DFT results

GGA-PBEsol predicts that the Pd-Au-Tl compound Pd2AuTl (P42/mmc) has an atomic volume of 16.9 Å^3/atom.
HSE predicts that ordered Ga0.5Al0.5As0.25Sb0.75 (Pmm2) (Pmm2 ordering) has an atomic volume of 27.5 Å^3/atom.
MACE-MPA-0 (machine-learned potential) predicts that zinc-blende MnTe (-0.75% (111) biaxial strain) has an atomic volume of 32.8 Å^3/atom. Experimentally, unstrained MnTe (P63/mmc) has a volume of 26.62 Å³/atom (diffraction).
SevenNet-l3i5 (machine-learned potential) gives MoWCoNi2Si4 (P1) (remark: doubtful: it relaxed to a cell whose proportions differ from the given one's by over 8%) an atomic volume of 14.2 Å^3/atom.
BEEF-vdW predicts that the La-Co-Sn compound LaCoSn6 (P4/mmm) has an atomic volume of 27.5 Å^3/atom.
PET-OMAD-S (machine-learned potential) predicts that the Sr-Cd-Zn-Ag compound SrCd6ZnAg3 (Amm2) (at 6 GPa) has an atomic volume of 19.7 Å^3/atom.
MACE-MPA-0 (machine-learned potential) gives ordered Cs1.5Na1.5Bi (P3m1) an atomic volume of 48.4 Å^3/atom.
HSE06+D3 gives C10H6S2 (P-1) an atomic volume of 11.7 Å^3/atom. As measured, C10H6S2 (P-1) has a volume of 11.80 Å³/atom (298 K, diffraction).